Task: estimate the r2SCAN-L result for PtMn$_{3}$B$_{2}$ (#42) (remark: doubtful: it includes the strain energy of another functional's geometry).
Answer: formation energy -0.2 eV/atom

Q: What does SevenNet-0 (machine-learned potential) give for CaInGe (#12)?
A: The formation energy is -0.5 eV/atom.

Task: estimate the GGA-PBEsol result for KAgAlF6 (C2) (remark: without LO-TO splitting).
Answer: highest Γ-point phonon frequency 602 cm^-1

Q: What does r2SCAN+D3(BJ) give for CaAgSeCl (R-3m)?
A: The minimum optical phonon frequency ω$_{min}$ at the Γ point (imaginary modes negative) is 49.93 cm^-1.

Task: estimate the r2SCAN+SOC result for Ta2GaC MAX phase (P63/mmc) (+1.2% uniaxial strain along [1-100]).
Answer: atomic volume 14 Å³/atom

Q: What does GGA-PBEsol give for CrAlGa$_{3}$ (#166) (remark: doubtful: the cell and its end members may not have kept one structure)?
A: The alloy formation enthalpy from the Im$\bar{3}$m parent compounds CrGa$_{4}$ and CrAl$_{4}$ is -8.632 meV/atom.

Task: estimate the EAM (force field) result for ZrAuAl (F-43m) (+1% biaxial strain in the (001) plane).
Answer: strain energy per atom 0.040 meV/atom and avg. in-plane stress (+ = tension) 0.069 GPa

Task: estimate the r2SCAN+rVV10 result for CaPd2PSb (I4mm).
Answer: formation energy -0.8 eV/atom

Q: What does r2SCAN meta-GGA give for Ga$_{2}$AlP$_{3}$ (#119) (at 4.5 GPa)?
A: The atomic volume is 19 Å³/atom.

Q: What does RS-DDH give for BiSbSTe$_{2}$ (#8)?
A: The calculated VBM–CBM gap is 0.6 eV.

Task: estimate the DD-r2SCANH+SOC result for IGZO (#160) (+0.75% uniaxial strain along [1-100]).
Answer: calculated minimum direct band gap 3.987 eV
As measured, unstrained InGaZnO4 (R-3m) has a band gap of 3.27 eV (powder, optical gap).

Task: estimate the HSE06 hybrid DFT result for A15 Mo3Ge (Pm-3n).
Answer: formation energy -0.2 eV/atom
Measurements on Mo3Ge (Pm-3n) find a formation enthalpy of -21 kJ/mol.

Q: What does r2SCAN meta-GGA give for Au$_{4}$In$_{7}$Sn (#215)?
A: The minimum optical phonon frequency ω$_{min}$ at the Γ point (imaginary modes negative) is 52.50 cm^-1.

Q: What does r2SCAN meta-GGA give for Cs2NaAlCl6 (Fm-3m, No. 225)?
A: The lattice constant a is 10.27 Å, the density is 3.242 g/cm³ and the average distance from each atom to its closest neighbor is 2.647 Å.

Task: estimate the GW (G0W0@r2SCAN) result for Ag3PS4 (Pmn21) (-0.5% biaxial strain in the (100) plane).
Answer: calculated VBM–CBM gap 2.2 eV
In the lab, unstrained Ag3PS4 (Pmn21) shows a band gap of 2.43 eV (powder, diffuse reflectance).

Task: estimate the HSE06 hybrid DFT result for magnesium cyanamide (#62) (at 3 GPa).
Answer: calculated VBM–CBM gap 5.7 eV